WMoSe3Te (P3m1), Bi substituting for W, 1 in 4 by PET-OMat-S (machine-learned potential) (remark: doubtful: it includes the strain energy of another functional's geometry) -> substitution energy 3.5 eV
MgZn2O3 (Imm2), (010) surface, 9.8 Å film by PBE -> mean distance to the nearest neighbour 1.944 Å, distance between the film's outermost nuclei 8.081 Å, shortest distance between two atoms 1.872 Å
ilmenite NiTiO3 (R-3) by PBE -> largest spin moment on one atom 1.527 μB [observed: ordered moment = 2.2 μB (trigonal, for Ni, 4.2 K)]
trigonal Bi1 Br3 (P-31m, no. 162), Te substituting for Br (Te_Br), 8.33% Te doping by r²SCAN+rVV10 -> net spin moment of the cell 1 μB, largest spin moment on one atom 0.487 μB
LiI (Fm-3m), (001) surface, 14.8 Å film by PBEsol -> calculated smallest direct gap 4.291 eV [observed: bulk LiI (rock salt, Fm-3m): band gap = 6.1 eV (mostly low-temperature values)]
trigonal S4 Se4 Ta1 W3 (P3m1, no. 156), In substituting for W (In_W) (site 3 of 3), 1-in-9 replacement by PBE+D3(BJ) -> density of states within about 0.4 eV of the Fermi level 0.330 states/eV per atom
monoclinic ordered GaSe0.625S0.375 (Cm, no. 8), 2D sheet, 1L nanosheet by revPBE+D3 (remark: doubtful) -> ionization potential 5.8 eV
Ni1 Pt2 Te3, slab cut parallel to the (100) plane, thickness: approx. 8 Å, indexing: ordered cell by PBEsol -> lattice constant a 3.934 Å, lattice constant b 7.887 Å, mean distance to the nearest neighbour 2.508 Å, height between the outermost atoms 6.022 Å
ilmenite-type LiNbO3, (0001) surface plane, 4.7 Å thin film by PBEsol -> electron affinity 2.6 eV [observed: LiNbO3 (R3c): electron affinity = 1.5 eV]
tetragonal Ge3 Si2 Sn1 (I-4m2, no. 119) by GLLB-SC -> hole mass (harmonic mean over directions) 0.104 m_e
orthorhombic Ge1 Si2 Sn3 (Imm2, no. 44), (010) surface plane, H-capped slab of thickness 4.3 Å by revPBE -> ionization potential 4.3 eV
cubic Al1 Co3 (Pm-3m, no. 221), (111) surface plane, 8.1 Å thin film by PBE -> density of states within about 0.2 eV of the Fermi level 1.332 states/eV per atom, spin polarisation near the Fermi level -73.07 %, largest spin moment on one atom 1.544 μB
Hf1 O2, slab cut parallel to the (100) plane, approximately 10 Å thick, with Se on the outermost O sites by HSE06@PBE -> calculated smallest direct gap 1.308 eV
trigonal N1 Ti1 W1 (P3m1, no. 156) by PBE -> lattice constant a 3.006 Å, lattice constant c 4.707 Å, density 11.08 g/cm³, mean distance to the nearest neighbour 2.095 Å, shortest distance between two atoms 2.077 Å
monoclinic Nb2 P4 Ta1 V1 (Cm, no. 8) by PBEsol -> density 7.549 g/cm³, mean distance to the nearest neighbour 2.447 Å, lattice constant a 11.57 Å, lattice constant b 3.290 Å, lattice constant c 6.525 Å, β of the conventional cell 106.3 °
monoclinic O3 W1 (P21/c, no. 14), N substituting for O (N_O) (site 2 of 3), 4.17% N doping by PBEsol -> lattice constant a 5.365 Å, lattice constant b 5.350 Å, lattice constant c 7.762 Å, mean distance from the doped site to its 2 nearest neighbours 1.937 Å, change in volume per atom 2.026 %
orthorhombic Bi1 O4 Sb1 (Cmmm, no. 65) by PBE -> volume 15 Å³/atom [observed: Bi1 O4 Sb1 (C2/c): volume = 12.86 Å³/atom (293 K, diffraction)]
Ni1 Pd1, slab cut parallel to the (110) plane, around 8 Å thick, {100} surface in the parent cubic setting, substitutional Cu on the outermost Ni sites by PBE -> density of states within about 0.2 eV of the Fermi level 1.383 states/eV per atom, spin polarisation near the Fermi level -69.77 %, largest spin moment on one atom 0.799 μB
ThGeSe (I4/mmm), Cl substituting for Se, 10% Cl by r2SCAN -> lattice constant a 4.066 Å, lattice constant c 17.56 Å, mean distance from the doped site to its 5 nearest neighbours 3.104 Å, change in volume per atom -0.244 %
rhombohedral ordered Mg0.5Zn0.5SnO3 (R3, no. 146), neutral antisite Mg on the Zn sublattice (Mg_Zn), 40-site supercell, all Δμ = 0 relative to the elemental phases by PBE -> formation energy -2.9 eV
TaNbMo2O8 (P-1) by PBE -> magnetic moment 0.5 μB/atom
wurtzite MgTe (P63mc, no. 186), (10-10) surface plane, 11.9 Å thin film by PBEsol -> electron affinity 3.4 eV
WGeSi (I4mm), (110) surface, 7.0 Å film by PBE -> surface energy 1.9 J/m2
trigonal ordered CdS0.5Se0.5 (P3m1, no. 156), (11-20) surface plane, 4.3 Å thin film by HSE06 -> calculated smallest direct gap 3.173 eV
Bi1 O1 S2 Sb1, 2D sheet by PBEsol+D3(BJ) (remark: doubtful) -> electron affinity 3.2 eV
trigonal ordered GaP0.5As0.25Sb0.25 (P3m1, no. 156) by MACE-MPA-0 (machine-learned potential) -> shear modulus (Hill average) 33.35 GPa, Young's modulus (Hill average) 85.42 GPa, elastic constant C11 103.3 GPa, elastic constant C12 42.62 GPa, elastic constant C13 38.30 GPa, elastic constant C33 143.2 GPa
orthorhombic Co1 Ni1 Si2 Ti2 (Pmn21, no. 31) by PBEsol (remark: doubtful: it includes the strain energy of another functional's geometry) -> formation energy -0.9 eV/atom
CuPt-ordered GaAlAs2 (R3m), In substituting for Ga, 1 in 7 by PBE -> lattice constant a 4.081 Å, lattice constant c 19.98 Å, mean distance from the doped site to its 4 nearest neighbours 2.638 Å, change in volume per atom 1.546 %
tetragonal Ga1 Se4 V1 (I-4, no. 82) by PET-MAD-S 1.6 (machine-learned potential) -> shear modulus (Hill average) 12.16 GPa, Young's modulus (Hill average) 29.81 GPa, elastic constant C11 29.11 GPa, elastic constant C12 3.96 GPa, elastic constant C13 17.33 GPa, elastic constant C33 41.43 GPa
rhombohedral ordered In0.5Ga0.5AlO3 (R32, no. 155) by AM05 -> electron effective mass 0.27 m_e
cubic Al1 B1 Be1 (F-43m, no. 216) by r2SCAN (remark: doubtful: it includes the strain energy of another functional's geometry) -> formation energy -0.1 eV/atom
orthorhombic Ge6 Mo2 W1 (C222, no. 21), neutral missing W atom (v_W), supercell size: 36 atoms by PBEsol -> calculated gap between filled and empty levels 0.000 eV